{"formula": "ordered AgTe0.5S0.5", "sg": "P1, no. 1", "case": "Pt_Ag center (site 3 of 4), 1 in 16", "xc": "PBEsol", "lattice parameter a [Å]": 5.887, "b-axis lattice constant [Å]": 6.057, "unit-cell parameter c [Å]": 6.100, "average distance from the impurity site to its closest neighbour [Å]": 2.319, "relative change in volume per atom [%]": -0.271}
{"formula": "Sn3Ge3Si4", "sg": "Cm", "xc": "r²SCAN", "lattice parameter a [Å]": 13.69, "b-axis lattice constant [Å]": 4.125, "unit-cell parameter c [Å]": 10.11}
{"formula": "intermetallic Ir2Ni", "sg": "I4/mmm, no. 139", "case": "Au_Ni center, 1 in 9", "xc": "PBEsol", "lattice parameter a [Å]": 2.688, "unit-cell parameter c [Å]": 10.94, "doped-site bond distance d_avg, averaged over the 12 nearest neighbours [Å]": 2.683, "relative change in volume per atom [%]": 2.073}
{"formula": "intermetallic CaPdIn", "sg": "P31m, no. 157", "xc": "r²SCAN", "lattice parameter a [Å]": 7.512, "unit-cell parameter c [Å]": 4.150}
{"formula": "francium potassium arsenide (FrK2As)", "sg": "Fm-3m, no. 225", "case": "Si_As center, 1 in 8", "xc": "r²SCAN", "lattice parameter a [Å]": 8.411, "doped-site bond distance d_avg, averaged over the 8 nearest neighbours [Å]": 3.685, "relative change in volume per atom [%]": 1.278}
{"formula": "L21 NbCo2Al", "case": "In_Nb center, 1 in 8", "xc": "r²SCAN", "lattice parameter a [Å]": 5.934, "doped-site bond distance d_avg, averaged over the 8 nearest neighbours [Å]": 2.630, "relative change in volume per atom [%]": 0.212}
{"formula": "BaMgLa2O5", "sg": "Immm", "case": "Sr substituting for Ba, 1 in 5", "xc": "r²SCAN", "lattice parameter a [Å]": 3.902, "b-axis lattice constant [Å]": 6.046, "unit-cell parameter c [Å]": 11.89, "relative change in volume per atom [%]": 0.075}
{"formula": "intermetallic CaAg2", "sg": "Imma, no. 74", "xc": "r²SCAN", "lattice parameter a [Å]": 4.666, "b-axis lattice constant [Å]": 7.267, "unit-cell parameter c [Å]": 8.149, "observed": "a = 4.68, b = 7.26, c = 8.14 Å (diffraction, on the paper's own axes)"}
{"formula": "intermetallic Ti4WCo3", "sg": "P4/mmm, no. 123", "xc": "r²SCAN", "lattice parameter a [Å]": 3.034, "unit-cell parameter c [Å]": 11.88}
{"formula": "chromium nickel boride (Cr2NiB2)", "sg": "P4/mbm, no. 127", "xc": "r²SCAN", "lattice parameter a [Å]": 5.373, "unit-cell parameter c [Å]": 2.977}
{"formula": "intermetallic LaY5Bi6", "sg": "C2/m, no. 12", "xc": "r²SCAN", "lattice parameter a [Å]": 7.816, "b-axis lattice constant [Å]": 13.54, "unit-cell parameter c [Å]": 7.820, "ρ [g/cm³]": 7.824, "⟨dNN⟩ [Å]": 3.159, "lattice angle β of the conventional cell [degrees]": 109.5}
{"formula": "CaCuIn2", "sg": "Cmcm", "xc": "r²SCAN", "lattice parameter a [Å]": 4.431, "b-axis lattice constant [Å]": 10.76, "unit-cell parameter c [Å]": 7.417, "observed": "a = 4.442, b = 10.68, c = 7.449 Å (diffraction, on the paper's own axes)"}